Computed values

Q: What does HSE06+BSE give for LiBiTi2O6 (Pmm2, orthorhombic)?
A: The ground-state direct-exciton binding energy is 0.844 eV, the lowest optically allowed excitonic transition energy is 4.162 eV and the BSE refractive index at 589 nm is 2.344.

Task: estimate the HSE06+BSE result for HfSnO4 (I-4m2).
Answer: ground-state direct-exciton binding energy 0.435 eV, lowest optically allowed excitonic transition energy 4.750 eV and BSE refractive index at 589 nm 2.041

Q: What does HSE06+BSE give for LaYTa2O8 (P2) (-2.4% biaxial strain in the (001) plane) (remark: doubtful)?
A: The ground-state direct-exciton binding energy is 0.987 eV, the lowest optically allowed excitonic transition energy is 5.091 eV and the BSE refractive index at 589 nm is 2.187.

Q: What does HSE06+BSE give for ZrGe2O6 (Cm, monoclinic)?
A: The ground-state direct-exciton binding energy is 0.726 eV, the lowest optically allowed excitonic transition energy is 4.955 eV and the BSE refractive index at 589 nm is 2.121.

Task: estimate the HSE06+BSE result for ilmenite-type NaNbO3 (under biaxial strain of +1% in the (0001) plane).
Answer: ground-state direct-exciton binding energy 1.265 eV, lowest optically allowed excitonic transition energy 4.473 eV and BSE refractive index at 589 nm 2.121

Q: What does HSE06+BSE give for Ba2CuO2Br (R-3m, rhombohedral)?
A: The ground-state direct-exciton binding energy is 1.222 eV, the lowest optically allowed excitonic transition energy is 2.748 eV and the BSE refractive index at 589 nm is 2.000.

Q: What does HSE06+BSE give for YVO4 (I41/amd) (-1.5% biaxial strain in the (001) plane)?
A: The ground-state direct-exciton binding energy is 1.002 eV, the lowest optically allowed excitonic transition energy is 3.984 eV and the BSE refractive index at 589 nm is 2.125.
When unstrained YVO4 (zircon type, I41/amd) is measured, the refractive index is 1.98 (at 589 nm, synthetic).

Task: estimate the HSE06+BSE result for KHI2 (C2/c, monoclinic).
Answer: ground-state direct-exciton binding energy 1.267 eV, lowest optically allowed excitonic transition energy 3.829 eV and BSE refractive index at 589 nm 2.136

Task: estimate the HSE06+BSE result for CaB2HfO6 (R-3c, rhombohedral) (under biaxial strain of -3.6% in the (0001) plane).
Answer: ground-state direct-exciton binding energy 1.183 eV, lowest optically allowed excitonic transition energy 5.702 eV and BSE refractive index at 589 nm 1.832

Task: estimate the HSE06+BSE result for RbAsCl3F (P1, triclinic).
Answer: ground-state direct-exciton binding energy 1.762 eV, lowest optically allowed excitonic transition energy 3.075 eV and BSE refractive index at 589 nm 1.909

Task: estimate the HSE06+BSE result for α-cristobalite GeO2 (-1.5% equibiaxial strain in (100), other strain components zero).
Answer: ground-state direct-exciton binding energy 0.862 eV and BSE refractive index at 589 nm 1.800
Experimentally, unstrained GeO2 (quartz, P3121) has a refractive index of 1.735.

Q: What does HSE06+BSE give for Mg5ZnO6 (P-3m1, trigonal) (under 10 GPa)?
A: The ground-state direct-exciton binding energy is 0.668 eV and the BSE refractive index at 589 nm is 1.831.

Task: estimate the HSE06+BSE result for Fr2AgGaF6 (Fm-3m) (-1.5% biaxial strain in the (111) plane).
Answer: ground-state direct-exciton binding energy 2.148 eV and BSE refractive index at 589 nm 1.623

Q: What does HSE06+BSE give for ceria (CeO2) (Fm-3m) (+1.5% uniaxial strain along [001], other dimensions held) (remark: doubtful)?
A: The ground-state direct-exciton binding energy is 0.439 eV, the lowest optically allowed excitonic transition energy is 3.149 eV and the BSE refractive index at 589 nm is 2.770.
In experiments on unstrained CeO2 (fluorite, Fm-3m), the refractive index is 2.2 (infrared).

Q: What does HSE06+BSE give for LiZnPO4 (I-4, tetragonal) (under uniaxial strain of +1% in the [100] direction)?
A: The ground-state direct-exciton binding energy is 1.265 eV, the lowest optically allowed excitonic transition energy is 5.870 eV and the BSE refractive index at 589 nm is 1.695.

Task: estimate the HSE06+BSE result for Li2HfCl6 (P-31m, trigonal) (in the unit cell of Li2HfBr6).
Answer: ground-state direct-exciton binding energy 2.375 eV, lowest optically allowed excitonic transition energy 3.569 eV and BSE refractive index at 589 nm 1.810

Task: estimate the HSE06+BSE result for KRb3Pt2H4 (P-4m2, tetragonal) (uniaxial strain ∥ [100]: -2.4%, transverse dimensions constant).
Answer: ground-state direct-exciton binding energy 1.308 eV and lowest optically allowed excitonic transition energy 1.832 eV

Task: estimate the G0W0+BSE result for CsBrI2 (R-3m).
Answer: ground-state direct-exciton binding energy 1.546 eV and lowest optically allowed excitonic transition energy 3.166 eV

Task: estimate the HSE06+BSE result for WO2Cl2 (Cmcm).
Answer: ground-state direct-exciton binding energy 1.002 eV and lowest optically allowed excitonic transition energy 2.991 eV

Task: estimate the HSE06+BSE result for BaSrMgMoO6 (F-43m, cubic).
Answer: ground-state direct-exciton binding energy 1.140 eV and lowest optically allowed excitonic transition energy 3.068 eV

Task: estimate the HSE06+BSE result for beta-NaN3.
Answer: ground-state direct-exciton binding energy 3.669 eV

Q: What does G0W0+BSE give for RbC2N2Br (C2/m, monoclinic) (under biaxial strain of -2.25% in the (001) plane)?
A: The ground-state direct-exciton binding energy is 3.015 eV, the lowest optically allowed excitonic transition energy is 6.315 eV and the BSE refractive index at 589 nm is 1.568.

Q: What does HSE06+BSE give for Rb2NaAlF6 (P-3m1)?
A: The ground-state direct-exciton binding energy is 1.964 eV, the lowest optically allowed excitonic transition energy is 6.518 eV and the BSE refractive index at 589 nm is 1.390.

Q: What does G0W0+BSE give for delafossite AgAlO2 (R-3m)?
A: The ground-state direct-exciton binding energy is 0.395 eV and the BSE refractive index at 589 nm is 2.341.

Task: estimate the HSE06+BSE result for magnesite (MgCO3).
Answer: ground-state direct-exciton binding energy 3.390 eV, lowest optically allowed excitonic transition energy 5.752 eV and BSE refractive index at 589 nm 1.712
Experimentally, it has a refractive index of 1.65 (magnesite, at 589 nm, mean of the principal indices).

Q: What does HSE06+BSE give for BN (Fmm2, orthorhombic) (under biaxial strain of -1% in the (010) plane)?
A: The ground-state direct-exciton binding energy is 0.729 eV, the lowest optically allowed excitonic transition energy is 5.149 eV and the BSE refractive index at 589 nm is 2.192.
When unstrained BN (F-43m) is measured, the refractive index is 2.1 (300 K, infrared). When unstrained BN (hexagonal, P63/mmc) is measured, the exciton binding energy is 130 meV.

Task: estimate the HSE06+BSE result for SrO4Br2 (Ccce, orthorhombic) (in the unit cell of SrO4Cl2).
Answer: ground-state direct-exciton binding energy 1.843 eV

Task: estimate the HSE06+BSE result for Rb3GaF6 (P-1).
Answer: ground-state direct-exciton binding energy 1.952 eV, lowest optically allowed excitonic transition energy 6.782 eV and BSE refractive index at 589 nm 1.502

Task: estimate the G0W0+BSE result for Sr2HgO2Cl2 (C2/m).
Answer: ground-state direct-exciton binding energy 1.423 eV, lowest optically allowed excitonic transition energy 4.881 eV and BSE refractive index at 589 nm 1.962

Q: What does HSE06+BSE give for TiSb2O6F2 (P-3)?
A: The ground-state direct-exciton binding energy is 1.358 eV, the lowest optically allowed excitonic transition energy is 3.402 eV and the BSE refractive index at 589 nm is 2.036.

Q: What does HSE06+BSE give for θ-Al2O3 (C2/m, monoclinic) (under uniaxial strain of -0.5% in the [010] direction)?
A: The ground-state direct-exciton binding energy is 0.550 eV, the lowest optically allowed excitonic transition energy is 6.337 eV and the BSE refractive index at 589 nm is 1.773.
In the lab, unstrained Al2O3 (R-3c) shows an exciton binding of 0.13 eV (from a model of the critical points, by vacuum ultraviolet spectroscopy). In the lab, unstrained Al2O3 (phase not stated) shows a refractive index of 1.7 (mean value over 0.22-4.5 um).

Q: What does HSE06+BSE give for BaSrWMoO8 (I-4, tetragonal)?
A: The ground-state direct-exciton binding energy is 2.034 eV, the lowest optically allowed excitonic transition energy is 4.684 eV and the BSE refractive index at 589 nm is 1.963.